Simulation summary

compound, space group, case, method, remark, result, measured
CrIr5, -, "(10-10) slab, film thickness ca. 12 Å, Miller–Bravais indices {11-20} in the hexagonal parent, Ni substitution at the outermost Ir positions", r2SCAN meta-GGA, "doubtful: the cells may be in different spin or electronic states, so their differences needn't come from the stated change", E_vac − E_F 4.43 eV, -
Mg5Ga2, C2/c, -, DFT (PBEsol), -, volume per atom 20.1 Å³/atom, Mg5Ga2 (Ibam): volume = 20.68 Å³/atom (diffraction)